1. LiBaBi (space group P$\bar{6}$m2): DFT (PBEsol) density 5.996 g/cm³, mean distance to the nearest neighbour 3.098 Å, lattice constant a 4.856 Å, lattice constant c 4.790 Å, mean distance from the Bi site to its 3 nearest neighbours 2.804 Å
2. Nb$_3$CrN$_4$ (space group C2/m): DFT (PBEsol) (remark: not the ground state) density 8.000 g/cm³, mean distance to the nearest neighbour 2.098 Å, lattice constant a 10.14 Å, lattice constant b 3.061 Å, lattice constant c 5.250 Å, β of the conventional cell 99.86 °
3. WO$_3$ (space group Pm$\bar{3}$m), +1.5% (001) biaxial strain: DFT (PBEsol) density 6.849 g/cm³, mean distance to the nearest neighbour 1.910 Å, shortest distance from O to its first shell of neighbours 1.894 Å, longest distance from O to its first shell of neighbours 1.926 Å, strain normal to the (001) plane -0.203 %; vs experiment: unstrained WO3 (monoclinic, P21/c): density = 7.2 g/cm³
4. ordered In$_{0.375}$Al$_{0.625}$P (space group P3m1): DFT (r2SCAN) density 3.377 g/cm³, mean distance to the nearest neighbour 2.407 Å, lattice constant a 3.971 Å, lattice constant c 26.19 Å, mean distance from the P site to its 4 nearest neighbours 2.441 Å
5. ordered Sn$_{1.25}$Ge$_{0.75}$C (space group P3m1): DFT (PBEsol) density 6.317 g/cm³, mean distance to the nearest neighbour 2.135 Å, lattice constant a 3.467 Å, lattice constant c 21.71 Å, mean distance from the C site to its 4 nearest neighbours 2.070 Å
6. ZnSnO$_2$ (space group P4mm): PBE+D3(BJ) density 5.333 g/cm³, mean distance to the nearest neighbour 2.071 Å, lattice constant a 3.880 Å, lattice constant c 4.469 Å, mean distance from the Zn site to its 4 nearest neighbours 2.017 Å
7. ordered SnS$_{0.125}$Se$_{0.5}$Te$_{0.375}$ (space group Pm): r2SCAN+rVV10 density 6.020 g/cm³, mean distance to the nearest neighbour 2.776 Å, lattice constant a 9.403 Å, lattice constant b 4.213 Å, lattice constant c 11.70 Å, β of the conventional cell 90.58 °
8. AuSn$_3$ (space group Fm$\bar{3}$m): DFT (PBE) density 9.174 g/cm³, mean distance to the nearest neighbour 3.192 Å, lattice constant a 7.371 Å, mean distance from the Sn site to its 8 nearest neighbours 3.192 Å
9. PtAu (space group R$\bar{3}$m): DFT (PBEsol) density 20.50 g/cm³, mean distance to the nearest neighbour 2.808 Å, lattice constant a 2.808 Å, lattice constant c 13.96 Å, shortest distance from Au to another atom 2.808 Å
10. Sc$_2$MnSe$_4$ (space group Fd$\bar{3}$m), uniaxial [001] strain of -4.5%: DFT (PBEsol) density 4.690 g/cm³, mean distance to the nearest neighbour 2.526 Å, shortest distance from Sc to its first shell of neighbours 2.663 Å, longest distance from Sc to its first shell of neighbours 2.688 Å, mean transverse strain 1.809 %
11. Hf$_3$Mo$_3$C$_4$Si$_2$ (space group P$\bar{3}$m1): DFT (PBE) density 9.761 g/cm³, mean distance to the nearest neighbour 2.273 Å, lattice constant a 3.197 Å, lattice constant c 17.83 Å, mean distance from the Hf site to its first shell of neighbours 2.261 Å
12. Ba$_2$Pb (space group Pnma): DFT (PBE) density 5.752 g/cm³, mean distance to the nearest neighbour 3.584 Å, lattice constant a 8.889 Å, lattice constant b 5.784 Å, lattice constant c 10.82 Å, mean distance from the Pb site to its 9 nearest neighbours 3.805 Å; vs experiment: a = 8.651, b = 5.691, c = 10.618 Å (diffraction, on the paper's own axes)
13. ordered InTa$_{0.5}$Nb$_{1.5}$Ge$_2$Sb (space group I4mm): DFT (PBEsol) density 8.998 g/cm³, mean distance to the nearest neighbour 2.736 Å, lattice constant a 5.185 Å, lattice constant c 16.80 Å, mean distance from the In site to its 17 nearest neighbours 3.353 Å
14. TaHfTe$_4$ (space group P2/m): PBE+D3(BJ) density 8.996 g/cm³, mean distance to the nearest neighbour 2.813 Å, lattice constant a 6.504 Å, lattice constant b 3.752 Å, lattice constant c 6.580 Å, β of the conventional cell 90.08 °
15. ordered Ga$_{0.5}$Al$_{0.5}$Sb$_{0.375}$As$_{0.625}$ (space group Pm): DFT (PBEsol) density 4.694 g/cm³, mean distance to the nearest neighbour 2.489 Å, lattice constant a 7.133 Å, lattice constant b 4.124 Å, lattice constant c 13.55 Å, β of the conventional cell 90.02 °
16. ZrTiTaN3 (space group P-3m1), P-3m1 order with 33% unlike pairs: DFT (PBEsol) density 9.542 g/cm³, mean distance to the nearest neighbour 2.171 Å, lattice constant a 3.094 Å, lattice constant c 15.20 Å